First-principles data

PBE+D3(BJ) gives WVS4 in P-6m2 (+1% biaxial strain in the (0001) plane, other dimensions held) a total magnetic moment per atom of 0.13 μ_B/atom.

WC gives FeNi in Pm-3m a total magnetic moment per atom of 1.73 μ_B/atom. As measured, FeNi (alloy, Fm-3m) has a saturation moment per atom of 1.64 μB (magnetic induction).

AM05 gives CoNiC2 in P4/mmm a total magnetic moment per atom of 0.22 μ_B/atom.

PBE+U predicts that Na6Li2CrO6 in R-3 has a total magnetic moment per atom of 0.13 μ_B/atom.

DFT-PBE predicts that a 2D sheet of CoPS3 has a total magnetic moment per atom of 0.04 μ_B/atom.

DFT-r2SCAN gives CrBr2 in P-3m1 a total magnetic moment per atom of 1.33 μ_B/atom.

mBJ predicts that CaMnO3 in Pnma (remark: not the ground state) has a total magnetic moment per atom of 0.60 μ_B/atom.

DFT (LDA) gives CrSe in F-43m a total magnetic moment per atom of 2.00 μ_B/atom.

DFT-r2SCAN gives Li5Fe2V5O12 in C2 a total magnetic moment per atom of 0.08 μ_B/atom.

DFT (LDA) predicts that corundum-type Cr2O3 (at 10 GPa) has a total magnetic moment per atom of 0.00 μ_B/atom.

DFT-PBE gives V6GaSn4 in R-3m a total magnetic moment per atom of 0.00 μ_B/atom.

DFT-PBE predicts that Ti4Ni7Ge6 in Im-3m has a total magnetic moment per atom of 0.12 μ_B/atom.

DFT-PBE predicts that LiNiO2 in I41/amd has a total magnetic moment per atom of 0.00 μ_B/atom.

DFT-PBEsol predicts that BaNi2As2O8 in R-3 has a total magnetic moment per atom of 0.00 μ_B/atom.

DFT-PBE gives Mn3GaN in Pm-3m (spins ferromagnetic) a total magnetic moment per atom of 0.57 μ_B/atom.

DFT-PBE predicts that LaTiAl2O6 in R32 (at 7.5 GPa) has a total magnetic moment per atom of 0.10 μ_B/atom.

DFT-PBEsol predicts that MnFeGa4O8 in F-43m (-3.6% uniaxial strain along [110], other dimensions held) (remark: not the ground state) has a total magnetic moment per atom of 0.64 μ_B/atom.

DFT-PBEsol gives CoAlNi2 in R3m a total magnetic moment per atom of 0.50 μ_B/atom.

RPBE gives a sheet of CrI3 a total magnetic moment per atom of 0.75 μ_B/atom.

DFT-PBEsol predicts that MoFeIr2B2 in Pmn2_1 (-1% biaxial strain in the (010) plane) has a total magnetic moment per atom of 0.33 μ_B/atom.

revTPSS gives PbCaVO4 in I4mm a total magnetic moment per atom of 0.14 μ_B/atom.

DFT-PBEsol predicts that a sheet of RuCoCl6 has a total magnetic moment per atom of 0.12 μ_B/atom.

DFT-PBE gives Mn2SbCl in P-6m2 a total magnetic moment per atom of 0.00 μ_B/atom.

DFT (LDA) predicts that Sr2RuSnO6 in C2/m (+4.5% shear strain between [010] and [001]) has a total magnetic moment per atom of 0.20 μ_B/atom.

DFT-PBE predicts that MnPdNi2 in I4/mmm has a total magnetic moment per atom of 1.26 μ_B/atom.

DFT (LDA) predicts that TaVO4 in Pmn2_1 has a total magnetic moment per atom of 0.31 μ_B/atom.

DFT-PBE predicts that Co4Pd3Ni in Amm2 has a total magnetic moment per atom of 1.09 μ_B/atom.

DFT-PBEsol gives HfTiCr2N4 in P2/m a total magnetic moment per atom of 0.51 μ_B/atom.

PBE+D3(BJ) predicts that Ti2ReMoS8 in P3m1 has a total magnetic moment per atom of 0.04 μ_B/atom.

AM05 gives Fe5Rh4Ni in P4/m a total magnetic moment per atom of 2.02 μ_B/atom.

WC gives L21 MnPd2Ge (+3% biaxial strain in the (001) plane) a total magnetic moment per atom of 0.99 μ_B/atom. Experiment gives unstrained MnPd2Ge (L2_1, Fm-3m) a saturation moment per atom of 0.8 μB (additional phase present).

rev-vdW-DF2 predicts that Mn5Co3Pt2 in P4/mmm has a total magnetic moment per atom of 2.03 μ_B/atom.